Simulation summary

* Zr3Sn (Pm-3m), (111) surface, 10.2 Å film: r2SCAN average nearest-neighbor distance ⟨d<sub>NN</sub>⟩ 3.070 Å, slab thickness d between the centres of the outermost atoms 8.123 Å, minimum atomic pair distance r<sub>min</sub> 3.053 Å
* Ba<sub>2</sub>Ga<sub>3</sub>Sn (Pmm2), point defect Sb<sub>Sn</sub>, substituted fraction x = 1/4: r2SCAN unit-cell parameter a 4.499 Å, unit-cell edge length b 5.172 Å, c 7.822 Å, average distance from the impurity site to the 3 nearest atoms 2.763 Å, ΔV<sub>atom</sub>/V<sub>atom</sub> -0.160 %
* RhAsP (P2<sub>1</sub>/c), (001) slab, 5.5 Å thick film: LDA work function Φ 5.09 eV
* Sc<sub>9</sub>In<sub>3</sub>O<sub>2</sub> (P-3m1), point defect S<sub>O</sub>, substituted fraction x = 1/4: PBEsol substitution energy 2.91 eV
* PtRu2NiGe4 (Pm), Au substituting for Ru (site 1 of 2), 12.5% Au: HSE06 (remark: doubtful: the moment doesn't fit the electron count, so bands are partly filled on this k-mesh) calculated electronic gap between occupied and empty levels 0.000 eV, net spin magnetization integrated over the cell 1.5 μB, max. atomic spin moment m<sub>s</sub> 0.408 μB
* Sr<sub>7</sub>Ca<sub>3</sub> (P-1): r2SCAN D(E) averaged from about 0.2 eV below to about 0.2 eV above E<sub>F</sub> 1.165 states/eV per atom
* Hf2TiNi2 (Immm), (001) surface, 8.4 Å film: PBEsol D(E) averaged from about 0.2 eV below to about 0.2 eV above E<sub>F</sub> 1.399 states/eV per atom
* MgSn<sub>3</sub>PbSe<sub>5</sub> (Cm): SevenNet-l3i5 (machine-learned potential) cell volume per atom 27.1 Å³ per atom
* Hf<sub>2</sub>SSe<sub>3</sub> (P2/m), two-dimensional structure, 1-layer slab: r2SCAN conduction band minimum below the vacuum level 5.01 eV
* Mg3Y3PdCu2 (P-62m): vdW-DF2 D(E) averaged from about 0.2 eV below to about 0.2 eV above E<sub>F</sub> 1.004 states/eV per atom
* serrabrancaite (H<sub>2</sub>MnPO<sub>5</sub>): r2SCAN+rVV10 (remark: not the ground state) calculated widest DOS gap near the Fermi level E<sub>F</sub> 1.395 eV, calculated electronic gap between occupied and empty levels 1.395 eV
* Ca<sub>2</sub>MgNi<sub>2</sub> (Immm): PET-OMat-S (machine-learned potential) arithmetic mean of the Voigt and Reuss shear moduli 25.05 GPa, VRH Young's modulus 64.37 GPa, Poisson's ratio ν<sub>H</sub> in the Hill approximation 0.285, isotropic aggregate V<sub>P</sub> 4.860 km/s, shear sound speed (polycrystalline) 2.665 km/s, Debye temperature derived from elastic moduli 321.2 K
* In2S3 (Fddd): PET-OMAD-S (machine-learned potential) cell volume per atom 22.6 Å³ per atom; vs measured: In2S3 (R-3c): volume = 21.83 Å³/atom (diffraction)
* Ni<sub>12</sub>AlAgCu<sub>2</sub> (P-1): HISS calculated energy gap 0.00 eV
* Zn<sub>4</sub>As<sub>5</sub>P<sub>3</sub> (P1): TASK median energy of optical transitions 5.153 eV
* AgAl<sub>3</sub> (P4/nmm), (100) slab, 5.7 Å thick film: PET-MAD-S 1.6 (machine-learned potential) surface formation energy 0.95 J/m2
* Mg<sub>2</sub>SnSiN<sub>4</sub> (P222<sub>1</sub>), neutral point defect V<sub>Si</sub>, relative to the pure elements, supercell of 32 atoms: SevenNet-0 (machine-learned potential) formation energy E<sub>f</sub> 10.78 eV
* V3Pd2 (I4/mmm), Ti substituting for V (13-fold site), 1 in 15: r2SCAN+SOC D(E) averaged from about 0.4 eV below to about 0.4 eV above E<sub>F</sub> 0.869 states/eV per atom
* Zr2Pd4ZnAl (P-3m1), (10-10) surface, 3.7 Å film: vdW-DF3-opt2 D(E) averaged from about 0.2 eV below to about 0.2 eV above E<sub>F</sub> 0.803 states/eV per atom
* Cu<sub>4</sub>Sn<sub>3</sub>Bi (Pmm2): MACE-MPA-0 (machine-learned potential) enthalpy of formation 0.02 eV/atom
* SrCaF2 (R-3m), (11-20) surface, 12.3 Å film: PET-MAD-S 1.6 (machine-learned potential) surface formation energy 0.50 J/m2
* HfAg<sub>3</sub> (P4/nmm), (100) slab, 9.6 Å thick film: HSE06 calculated energy gap 0.00 eV
* Nb3Au2 (I4/mmm), Fe substituting for Au, 1 in 10: HSE06 D(E) averaged from about 0.4 eV below to about 0.4 eV above E<sub>F</sub> 0.488 states/eV per atom, spin polarisation in the vicinity of the Fermi level -0.31 %, net spin magnetization integrated over the cell 2.629 μB, max. atomic spin moment m<sub>s</sub> 3.083 μB
* LiCdPSe<sub>4</sub> (I-4), point defect Pb<sub>Li</sub>, substituted fraction x = 1/5: HSE06 (remark: doubtful: it includes the strain energy of another functional's geometry) substitution energy 3.47 eV
* TiTaNb<sub>2</sub>C<sub>3</sub> (R3m), (11-20) slab, 4.7 Å thick film: HSE06 D(E) averaged from about 0.2 eV below to about 0.2 eV above E<sub>F</sub> 0.448 states/eV per atom
* Ti<sub>5</sub>Ru<sub>2</sub>C<sub>3</sub> (R-3m), neutral point defect B<sub>i</sub>, 40-atom simulation cell: r2SCAN+SOC D(E) averaged from about 0.4 eV below to about 0.4 eV above E<sub>F</sub> 0.505 states/eV per atom
* Hf2Mn3Ga (R-3m), neutral Ga-on-Hf antisite, 24-atom cell: r2SCAN D(E) averaged from about 0.4 eV below to about 0.4 eV above E<sub>F</sub> 0.883 states/eV per atom
* FrCsMn2Br6 (P-6m2): MS1 (remark: not the ground state; doubtful: it includes the strain energy of another functional's geometry) ΔE<sub>mix</sub> vs. P63/mmc FrMnBr<sub>3</sub> and P63/mmc CsMnBr<sub>3</sub> 0.841 meV per atom
* Ni<sub>2</sub>CuSn<sub>4</sub> (R-3m), (10-11) slab, 10.7 Å thick film: PET-OMat-S (machine-learned potential) surface formation energy 0.76 J/m2
* Ra<sub>2</sub>AuO<sub>3</sub>, (001)-cut slab, ≈13-Å-thick layer with the outermost Ra substituted by Sr, indices in the ordered crystal's lattice basis: HSE06 work function Φ 2.19 eV
* zinc orthosilicate-V, point defect Co<sub>Zn</sub> (site 2 of 3), substituted fraction x = 1/8: HSE06 (remark: doubtful: it includes the strain energy of another functional's geometry) substitution energy -0.32 eV
* Li2NiO2 (P-3m1), (0001) surface, 9.9 Å film: PBEsol surface formation energy 0.43 J/m2